formula	symmetry	system	theory	atomic volume [Å3/atom]	expt.
Ca1 Mg1 O6 Re2	Pmc21, No. 26	-	HSE06	11	-
Bi2 Ca1 S6 Zr1	C2, No. 5	-	r2SCAN	27	-
Co1 Hf1 N3 Y1	C2/m, No. 12	-	r2SCAN	13	-
Ru3In2Sn5	I-43m	no spin	r2SCAN	21	-
Nb1 Os8 Ta1	P4/m, No. 83	-	r2SCAN	15	-
AuF	Cmcm	-	r2SCAN	15	-
Bi1 O6 Y3	P1, No. 1	-	r²SCAN+rVV10	15	-
Ni1 W1	P4/mmm, No. 123	-	r2SCAN	13	-
diboron trioxide	I213, No. 199	-	r2SCAN	44	B2O3 (P3121): volume = 9.05 Å³/atom (diffraction)
lithium manganese dioxide	Pmmn, No. 59	-	r²SCANh	9	volume = 9.17 Å³/atom (diffraction)
B8 Ta4 V5	I4/m, No. 87	-	r2SCAN	10	-
Ag1 Cu2 O4 Sb1	Pm, No. 6	-	r²SCAN+rVV10	13	-
Cu2 Ge1 Ni1 P4	P1, No. 1	-	r²SCAN+rVV10	16	-
Mn1 O6 Ti2	I41/amd, No. 141	-	HSE06	11	-
Mg2 O3 Sr1	Cmcm, No. 63	-	r2SCAN	13	-
Bi1 Ir1 O5 Y1	P21/c, No. 14	-	r²SCAN+rVV10	13	-
Ni2 Ta1 Te2	Pnma, No. 62	-	r²SCAN+rVV10	20	volume = 19.68 Å³/atom (diffraction)
Rb1 Te2 Ti1	R-3m, No. 166	-	r2SCAN	32	-
Sr2CaY2Fe2Nb2As2N6S	I4/mmm	-	r2SCAN	17	-
C1 Nb3 Ti2	I4/mmm, No. 139	-	r2SCAN	16	-
O3 Si1 V1	C2/c, No. 15	-	r²SCAN+U	11	-
GaTiAsO6	Pc	-	r²SCAN+rVV10	10	-
Ag1 F1 K1 N1 O3	Imm2, No. 44	-	r2SCAN	15	-
Cu1 Ni1 Si2	Pmmm, No. 47	-	r2SCAN	13	-